First-principles data

r²SCAN predicts that BaBiO3 [P-1] has a calculated VBM–CBM gap of 0.66 eV.
r²SCAN predicts that BiNaNi [Pnma, orthorhombic] has a calculated VBM–CBM gap of 0.00 eV.
r2SCANh predicts that BBi4FGe5O17 [Pm, monoclinic] has a calculated VBM–CBM gap of 4.41 eV.
HSE06 predicts that IRuSb [P2_13, cubic] has a calculated VBM–CBM gap of 0.97 eV.
HSE06 predicts that CaCdO2 [Pnma, orthorhombic] has a calculated VBM–CBM gap of 2.06 eV. Experimentally, Cd0.5Ca0.5O (alloy, Fm-3m) has an optical gap of 2.83 eV.
HSEsol predicts that AgAl23Sn12Te12 [P1] has a calculated VBM–CBM gap of 0.94 eV.
r²SCAN gives BCaNNi [P4/nmm, tetragonal] a calculated VBM–CBM gap of 0.00 eV.
HSE06 gives Cs2O3Sn2 [I2_13, cubic] a calculated VBM–CBM gap of 2.21 eV.
HSE06 gives As2Ga3In3Se6 [P2, monoclinic] a calculated VBM–CBM gap of 1.28 eV.
r2SCAN+rVV10 predicts that Co3Ta2Te10 [C2/m] has a calculated VBM–CBM gap of 0.00 eV.
HSE06 predicts that Al2As2Ca [R-3m, rhombohedral] has a calculated VBM–CBM gap of 0.73 eV.
HSE06+D3 gives HgCdGeS4 [I-4] a calculated VBM–CBM gap of 2.70 eV.